DFT results

PBEsol on HSE06 bands+SOC predicts that ordered Sc₀.₅In₀.₅N (space group No. 166) (-1.5% biaxial strain in the (0001) plane) has an electron mobility averaged over all directions at room temperature of 251.2 cm2/V·s, an average electron mobility μ_e parallel to the strain plane at room temperature of 266.9 cm2/V·s, an electron mobility perpendicular to the strained plane at room temperature of 219.8 cm2/V·s, a Tr(μ_h)/3 at room temperature of 194.5 cm2/V·s, an average hole mobility in the strained plane at room temperature of 253.2 cm2/V·s and a 300 K hole mobility in the direction normal to the strained plane of 77.05 cm2/V·s.
PBEsol on HSE06 bands+SOC predicts that RuGa₂ (space group No. 70) (at 9 GPa) has an electron mobility averaged over all directions at room temperature of 16.42 cm2/V·s and a Tr(μ_h)/3 at room temperature of 752.5 cm2/V·s. Measurements on RuGa2 (Fddd) find a hole mobility of 129 cm²/(V s) (polycrystal, 95% dense, 1.1e+18 carriers per cm³, 300 K, Hall mobility, Hall effect).